Calculated properties

## tin dioxide (space group P6₂22)
rigid-ion Morse (force field) results
volume per atom: 24 Å3/atom
experiment: SnO2 (P42/mnm): volume 11.91 Å³/atom (diffraction)

## SnCdNa₂Se₄ (space group C2/m), -2.25% biaxial strain in the (010) plane
LDA results
volume per atom: 22 Å3/atom

## hcp copper (space group P6₃/mmc)
r2SCAN results
volume per atom: 11 Å3/atom
experiment: Cu (Fm-3m): volume 11.58 Å³/atom (diffraction)

## xanthoconite silver thioarsenite, -3% uniaxial strain along [001]
SevenNet-0 (machine-learned potential) results
volume per atom: 23 Å3/atom
experiment: unstrained Ag3AsS3 (C2/c): volume 21.45 Å³/atom (diffraction)

## alpha-tungsten(VI) oxide (space group P4/ncc), -1.5% biaxial strain in the (100) plane
PET-OMAD-S (machine-learned potential) results
volume per atom: 13 Å3/atom
experiment: unstrained WO3 (P4/ncc): volume 13.74 Å³/atom (diffraction)

## lead selenide (space group Cmcm)
rev-vdW-DF2 results
volume per atom: 29 Å3/atom
experiment: PbSe (Fm-3m): volume 28.71 Å³/atom (diffraction)

## Si₄CGe₃ (space group Amm2)
PBEsol results
volume per atom: 18 Å3/atom

## cubic double perovskite MoCaBa₂O₆
PBE+U results
volume per atom: 15 Å3/atom
experiment: volume 14.71 Å³/atom (diffraction)

## AlInO₃ (space group R3m), -1.5% biaxial strain in the (10-10) plane
PBEsol results
volume per atom: 11 Å3/atom

## hcp ruthenium
revPBE results
volume per atom: 14 Å3/atom
experiment: volume 13.55 Å³/atom (diffraction)

## Li2O (space group Fm-3m), -1.6% biaxial strain in the (111) plane
MACE-MPA-0+D3(BJ) (machine-learned potential) results
volume per atom: 8 Å3/atom
experiment: unstrained Li2O (Fm-3m): volume 8.22 Å³/atom (diffraction)

## Pd3Zn3Al2 (space group Pmm2), at 12 GPa
PBE results
volume per atom: 14 Å3/atom